Computed values

AgAlSi₂P₄ (space group I-4) by HSEsol -> volume 19.2 A^3/atom
Li₂WO₄ (space group Fd-3m) by PBE -> volume 11.2 A^3/atom [lab value: Li2WO4 (C2/c): volume 10.36 Å³/atom (diffraction)]
LiAuF₆ (space group R-3) by r²SCAN -> volume 12.1 A^3/atom
Mn₅FeIr₂Ge (space group Pmn2₁) by r²SCAN -> volume 13.6 A^3/atom
orthorhombic BaGeO₃ by PBE -> volume 17.6 A^3/atom
BaRh₂SnGe (space group P4/nmm) by r²SCAN -> volume 22.9 A^3/atom
Ti2CN (space group P4/mmm), no spin by r²SCAN -> volume 9.8 A^3/atom
Cs₃Co₂O₅ (space group Cm) by r2SCAN+U -> volume 24.1 A^3/atom